orthorhombic Cd3SeTe2 (Imm2) by WC → calculated Eg (direct) 0.410 eV
rhombohedral scandium sulfide Sc4S (R-3m) by optB88-vdW → ΔEf -0.80 eV/atom
triclinic Al2Na2SeS3 (P1) by DFT-r2SCAN → me* 0.29 m₀
LaSnO (P4/nmm) by DFT-PBEsol (remark: doubtful) → room-temperature resistivity 36.9 μΩ·cm
cubic Cr-Mn-Ga compound CrMn2Ga (Fm-3m) by r2SCAN-L (remark: doubtful) → DOS within ~0.2 eV of EF 0.953 states/eV per atom, mean Fermi velocity ⟨vF⟩ 2.445 10⁵ m/s, spin polarization near the Fermi level -35.13 %, maximum local spin moment 3.344 μB
monoclinic Al4Sb3As (P2_1) by DFT-r2SCAN → cell volume per atom 25.5 A^3/atom
orthorhombic W-Mo-Ir-Ni compound WMoIrNi (Pmmm) by DFT-PBEsol → lowest Γ-point phonon frequency excluding acoustic modes (imaginary reported as negative) 131.7 1/cm
CsLiZnF6 (P312), +3% shear strain between [11-20] and [1-100] by MGGAC → DOS within ~0.2 eV of EF 1.123 states/eV per atom
tetragonal Zr-Al-Mn compound ZrAl2Mn3 (P4/mmm) by DFT (LDA) (remark: doubtful: it relaxed to a cell whose proportions differ from the given one's by over 8%) → ΔEf -0.10 eV/atom
rhombohedral CaSrS2O8 (R-3) by DFT-r2SCAN (remark: without LO-TO splitting) → highest Γ-point phonon frequency 1179 1/cm
Sn2Si2CGe3 (Amm2) by HSE12 → B0 81 GPa
orthorhombic Ir-Pb compound IrPb (Cmcm) by PET-MAD-S 1.6 (machine-learned potential) → maximum phonon frequency at Γ (simulation cell) 170.0 1/cm
Ba4ZnIn (P4/mmm), on the lattice of Sr4ZnIn by DFT-r2SCAN → DOS within ~0.2 eV of EF 0.734 states/eV per atom, isotropically averaged Drude plasma energy 3.112 eV, Drude ħω_p (ab-plane component) 3.645 eV, Drude plasma energy ħω_p along the c axis 1.575 eV, (ρλ)_avg over directions 24.72 10⁻¹⁶ Ω m², basal-plane ρλ 18.18 10⁻¹⁶ Ω m²
Hf2PtS5Se (P3m1), +1% uniaxial strain along [1-100] by TASK → calculated Eg (direct) 1.919 eV
orthorhombic rubidium indium selenide RbInSe (Cmcm), +2% uniaxial strain along [010], other dimensions held by DFT-PBEsol → calculated band-gap energy 0.00 eV
NbAl2C2 (R-3m) by DFT-r2SCAN → DOS within ~0.2 eV of EF 0.248 states/eV per atom
Ca2ZnGa (Fm-3m) by DFT-PBEsol → ΔEf -0.34 eV/atom
tetragonal copper mercury tin sulfide Cu2HgSnS4 (I-42m), +1% uniaxial strain along [110] by DFT-HSE06 → calculated Eg (direct) 0.700 eV; vs experiment: unstrained Cu2HgSnS4 (I-42m): band gap = 0.83 eV (powder, UV/Vis/NIR diffuse reflectance)
monoclinic potassium hafnium zirconium telluride K3HfZr2Te6 (Cm) by DFT-PBEsol (remark: doubtful: it relaxed to a cell whose proportions differ from the given one's by over 8%) → aggregate compressional wave velocity VP 3.393 km s⁻¹, vt (polycrystal) 1.913 km s⁻¹, Debye temperature from elastic wave velocities 203.7 K
beta-niobium subnitride by DFT-PBEsol → room-temperature resistivity 26.1 μΩ·cm; vs experiment: Nb2N (phase not stated): resistivity = 142 μΩ cm (293 K)
Ca6Mg2Cu3Ag (I4mm) by r2SCAN+SOC → DOS within ~0.4 eV of EF 0.693 states/eV per atom, mixing energy relative to Ca3MgAg2 and Ca3MgCu2 in the P4/mmm structure 3.988 meV atom⁻¹
rhombohedral vanadium lead oxide VPbO2 (R-3m), +1% uniaxial strain along [1-100] by DFT-r2SCAN → cell volume per atom 14.4 A^3/atom
BeInAlTe4 (I-4) by DFT-PBEsol → elastic constant C44 28.70 GPa, maximum phonon frequency at Γ (simulation cell) 444.8 1/cm, Poisson's ratio νH in the Hill approximation 0.258, aggregate compressional wave velocity VP 3.447 km s⁻¹, vt (polycrystal) 1.968 km s⁻¹, Debye temperature from elastic wave velocities 209.6 K
Be2PN3 (Cmc21), at 2.5 GPa by HISS → calculated band-gap energy 7.11 eV